compound  symmetry  system  theory  largest spin moment on one atom [μB]  observed
V$_2$Co$_2$O$_3$F$_9$  C2, no. 5  -  PBE+U  3.070  -
MnCdSn$_2$O$_6$  R3, no. 146  -  GGA-PBE  4.446  -
iron vanadate-II  -  same cell size and shape as FePO$_4$  GGA-PBE  3.687  unstrained FeVO4 (P-1): ordered moment 4.51 μB (for Fe, the largest of three sites, along the ellipse's major axis, at 2 K, by neutron diffraction)
Rb3Ni2ZnF9  P4/mmm  -  r²SCAN  1.780  -